Compound, Symmetry, System, Theory, Remark, Result, measured
Mg2TiGeO6, "R3, no. 146", -, PBE, -, theoretical band gap E_g 3.16 eV, -
ZrSiC2, P3m1, +1.6% biaxial strain in the (0001) plane, PET-OMat-S (machine-learned potential), -, atomic volume 13.8 Å3/atom, -
Ba2LaTaO6, "R-3, no. 148", -1% biaxial strain in the (0001) plane, PBEsol, -, elastic strain energy 2.357 meV/atom; average in-plane stress (tensile positive) -2.230 GPa, -
NbWO5, "I4mm, no. 107", at 20 GPa, PBEsol, -, theoretical band gap E_g 0.00 eV, -
Cd6Se5Te, "Cm, no. 8", "+1.6% biaxial strain in the (100) plane, other dimensions held", PET-MAD-S 1.6 (machine-learned potential), -, elastic strain energy 4.712 meV/atom; average in-plane stress (tensile positive) 1.518 GPa, -
AgIn, "C2/m, no. 12", -1.2% biaxial strain in the (001) plane, SCAN, -, theoretical band gap E_g 0.00 eV, -
YGa2Al3N6, "P3m1, no. 156", -, HSE06@PBE, -, theoretical smallest direct gap 3.490 eV, -
eta-AuSn4, Ccce, -, PBEsol, -, atomic volume 24.8 Å3/atom, AuSn4 (Aea2): volume 24.84 Å³/atom (diffraction)
CuAuBr2, "P3m1, no. 156", -, PBE+D3(BJ), -, atomic volume 22.9 Å3/atom, -
MgZnPI, "P3m1, no. 156", -, PBE, doubtful, reciprocal of the direction-averaged inverse hole effective mass 0.521 m₀, -
GeSc2Te4, "I-4m2, no. 119", -, PBE0, -, theoretical smallest direct gap 1.373 eV, -
CsNa2CuTe2, "P4mm, no. 99", -, PBEsol, -, reciprocal of the direction-averaged inverse hole effective mass 0.443 m₀, -